| formula | symmetry | system | functional | remark | result | lab value |
|---|---|---|---|---|---|---|
| In₃GaTe₂Se₂ | P3m1, #156 | uniaxially strained by -4.5% along [1-100], zero transverse strain | PBE+D3(BJ) | without LO-TO splitting | top optical phonon 254 cm⁻¹ | - |
| high-temperature lanthanum borate | - | +1% uniaxial deformation along [001] | GGA-PBE | - | longest distance from O to its first shell of neighbours 1.384 Å; mean transverse strain -0.226 % | - |
| Ba₂H₃NO₆ | P-62m, #189 | +2% uniaxial deformation along [0001] | GGA-PBEsol | - | static permittivity 10.1 | - |
| W₃MoO₁₂ | P4/mmm, #123 | - | r²SCAN | doubtful | mean electron mass 0.25 electron masses | - |
| Ta₅NbN₆ | R3, #146 | external pressure of 12 GPa | GGA-PBE | - | volume 12.6 Å³ per atom | - |
| SnCl₄ (tin(IV) chloride) | P2/c, #13 | ε_biax = +0.8% in the (001) plane | PBE+D3(BJ) | - | energy relative to the unstrained cell 0.024 meV/atom; mean in-plane stress, positive in tension 0.149 GPa | - |
| NiMnSb | I-4m2, #119 | - | vdW-DF-cx | not the ground state | calculated band gap 0.00 eV | NiMnSb (C1_b half-Heusler, F-43m): band gap 0 eV (metallic, no gap) |
| BP (boron phosphide) | P-6m2, #187 | +2% (0001) biaxial strain, out-of-plane dimension fixed | GFN1-xTB (tight binding) | without LO-TO splitting | top optical phonon 832 cm⁻¹ | unstrained BP (zinc blende, F-43m): highest zone-centre phonon 794 cm⁻¹ (300 K, Raman scattering) |